First-principles data

With PBE, we obtain for In2BSb3 (space group Imm2) a volume per atom of 29.7 Å³ per atom.
With PBEsol, we obtain for O6 Pb2 Ti1 Zr1 (space group No. 87) (remark: without LO-TO splitting) a highest optical phonon frequency at Γ of 787 1/cm.
Calculations on Be1 P1 Pr3 Se4 (space group No. 215) with PBEsol yield a ΔH_f of -1.28 eV atom⁻¹.
Calculations on C4 Nb1 Si3 (space group No. 156) with MACE-MPA-0 (machine-learned potential) yield a C44 of 76.30 GPa.
Calculations on Ba1 Mn1 Pb2 (space group No. 139) with PBEsol yield a mass density of 8.086 g/cm³, a mean nearest-neighbour distance of 3.058 Å, a lattice parameter along the a axis of 4.573 Å, a lattice parameter c of 23.83 Å and an avg. 1NN shell distance (Pb site) of 3.253 Å.
With EAM (force field), we obtain for NiAgCu2 (space group P-3m1) a C44 of 26.74 GPa, a ν_VRH of 0.381, a longitudinal acoustic velocity (polycrystalline average) of 4.131 km/s, a shear sound speed (polycrystalline) of 1.810 km/s and an elastic Debye temperature θ_D of 256.5 K.
Calculations on wurtzite GaN (space group No. 186) with PBEsol yield a lowest Γ-point phonon frequency excluding acoustic modes (imaginary reported as negative) of 136.6 1/cm.
Calculations on ZrWS4 (space group Pc) with PET-MAD-S 1.6 (machine-learned potential) yield a lowest Γ-point phonon frequency excluding acoustic modes (imaginary reported as negative) of 65.70 1/cm.
Calculations on In2GaAl3P6 (space group P-4m2) (-3% biaxial strain in the (110) plane) with GFN1-xTB (tight binding) yield a strain energy E_s of 13.14 meV per atom and a mean in-plane normal stress in the tension-positive convention of -3.165 GPa.
With PBE+D3(BJ), we obtain for Cd1 O2 Sn1 (space group No. 11) (at 6 GPa) a volume per atom of 15.8 Å³ per atom.
Calculations on Cr1 O8 Ta3 (space group No. 71) with PBE yield a total magnetic moment per atom of 0.22 μB per atom.
Calculations on Mo3ReS8 (space group P-6m2) (-2.4% biaxial strain in the (0001) plane) with PBE+D3(BJ) yield a density of states N(E) averaged over approximately E_F ± 0.4 eV of 0.219 states/eV per atom, a strain energy E_s of 13.91 meV per atom and a mean in-plane normal stress in the tension-positive convention of -5.783 GPa.
With PBEsol, we obtain for Na1 Pb1 (space group No. 166) a ΔH_f of -0.08 eV atom⁻¹. When Na1 Pb1 (I41/acd) is measured, the formation enthalpy is -45.9 kJ/mol, or -0.238 eV/atom (298 K).
Calculations on Ru2Co3Ni5 (space group P-6m2) (on the lattice of Ru2Co3Cu5) with PBE yield a density of states N(E) averaged over approximately E_F ± 0.2 eV of 1.619 states/eV per atom, a spin polarization around the Fermi energy of -53.29 % and a highest spin magnetic moment among all atomic sites of 1.588 Bohr magnetons.
Calculations on Cd1 S1 (space group No. 63) (on the lattice of MnS) with PBEsol yield a mean nearest-neighbour distance of 2.663 Å and an average of the 4 shortest interatomic distances from the Cd site of 2.679 Å.
Calculations on Co2 Fe1 Ni1 (space group No. 12) with PBE yield a shortest Ni–neighbor distance in the first coordination shell of 2.493 Å and a maximum first-shell bond length around nickel of 2.521 Å.
Calculations on cubic La₂O₃ (space group No. 206) with PBEsol (remark: without LO-TO splitting) yield a highest optical phonon frequency at Γ of 508 1/cm. Experiment gives La2O3 (P-3m1) a highest zone-centre phonon of 408 cm⁻¹ (single crystal, Raman spectroscopy).
With LDA, we obtain for Fe3NiN (space group Pm-3m) (+1.5% uniaxial strain along [110], other dimensions held) (remark: doubtful: it includes the strain energy of another functional's geometry) a strain energy E_s of 16.91 meV per atom.
Calculations on Al1 As1 Ga1 N1 (space group No. 156) (-3% biaxial strain in the (0001) plane, other dimensions held) with r²SCAN yield a calculated E_g of 0.00 eV.
With PBE, we obtain for cinnabar CdTe (space group No. 152) a calculated E_g of 0.22 eV. Experiment gives CdTe (β, F-43m) a band gap of 1.44 eV (300 K).
Calculations on monoclinic Cu₂SnS₃ with LAK (remark: doubtful: it includes the strain energy of another functional's geometry) yield a ΔH_f of -0.50 eV atom⁻¹. Experimentally, Cu2SnS3 (Cc) has a formation enthalpy of -264 kJ/mol (from its formation enthalpy from sulphides).
With PBE, we obtain for orthorhombic tridymite (SiO2) (space group C2221) a lattice parameter along the a axis of 5.042 Å, a lattice constant b of 8.898 Å, a lattice parameter c of 8.397 Å, a mass density of 2.119 g/cm³, a mean nearest-neighbour distance of 1.620 Å and a shortest O–neighbor distance in the first coordination shell of 1.616 Å. When it is measured, a = 5.034, b = 8.755, c = 8.212 Å (diffraction, on the paper's own axes) and the density is 2.26 g/cm³ (α-tridymite, natural mineral).
With PBEsol, we obtain for Mn3Co3GaSi (space group P4mm) a volume per atom of 11.1 Å³ per atom.
Calculations on Au2Ga (space group P63/mmc) with MACE-MPA-0 (machine-learned potential) yield a ΔH_f of -0.10 eV atom⁻¹.
Calculations on LiNbO3-type MgTiO₃ with r²SCAN+rVV10 yield a volume per atom of 10.1 Å³ per atom. In experiments on MgTiO3 (R-3), the volume is 10.26 Å³/atom (diffraction).
With PBEsol, we obtain for Al1 N8 Sc1 Y6 (space group No. 12) a lattice parameter along the a axis of 21.84 Å, a lattice constant b of 3.340 Å, a lattice parameter c of 5.816 Å, a mass density of 5.643 g/cm³, a mean nearest-neighbour distance of 2.337 Å and an angle between the a and c axes of the conventional cell of 95.44 degrees.
With PBEsol, we obtain for TaVNb2O10 (space group Cm) a calculated direct gap E_g,dir of 1.058 eV.
With rev-vdW-DF2, we obtain for C2 Ge1 Si2 (space group No. 160) (at 6 GPa) a density of states N(E) averaged over approximately E_F ± 0.2 eV of 0.205 states/eV per atom.
With HSE06, we obtain for Ca1 Hf1 Li1 Nb1 O6 (space group No. 216) a calculated direct gap E_g,dir of 3.960 eV.
Calculations on Ba1 O3 Ti1 (space group No. 38) with LDA yield a calculated direct gap E_g,dir of 2.440 eV. In experiments on Ba1 O3 Ti1 (tetragonal, P4mm), the smallest direct gap is 3.05 eV (single crystal, 298 K, from k^2 extrapolation, optical absorption edge).
With r²SCAN, we obtain for an ultrathin sheet of Pt1 Se2 a CBM depth below vacuum of 4.39 eV.
With GFN1-xTB (tight binding), we obtain for Ge1 N8 Si5 (space group No. 6) (+1.5% biaxial strain in the (001) plane) a volume per atom of 11.8 Å³ per atom.